First-principles data

InAlN2 [P3m1]
functional: DFT (PBEsol)
lowest ω_opt(Γ) (< 0 if imaginary): 142.6 cm-1
mean phonon thermal conductivity κph at a temperature of 300 K: 87.83 W/mK
phonon thermal conductivity perpendicular to the c-axis at 300 K: 95.32 W/mK
c-axis phonon thermal conductivity κph at T = 300 K: 72.85 W/mK
average κL at 300 K (isotopically pure): 88.74 W/mK

rocksalt potassium iodide, at the lattice parameters of RbI
functional: DFT-LDA
remark: without LO-TO splitting
ω_max(Γ): 83 cm-1
experiment: KI (Fm-3m): highest zone-centre phonon = 101 cm⁻¹ (film, far-infrared transmission)

α-chromium metal, external pressure of 8 GPa
functional: DFT (PBEsol)
C44: 109.7 GPa
Voigt-Reuss-Hill Poisson ratio ν_VRH: 0.310
speed of sound (longitudinal, polycrystalline): 7.945 km/s
vt (polycrystal): 4.171 km/s
θD from the mean sound velocity: 627.9 K
experiment: Cr (Im-3m) at ambient pressure: Poisson's ratio = 0.21 (293 K), longitudinal speed of sound = 6.5 km/s (298 K), transverse speed of sound = 4005 m/s, or 4.005 km/s (293 K), Debye temperature = 630 K (low-temperature value); Cr (bcc, Im-3m) at ambient pressure: C44 = 99 GPa (298 K)

B20 iron monosilicide, external pressure of 1.5 GPa
functional: DFT (PBEsol)
average volume per atom: 10.6 Å^3/atom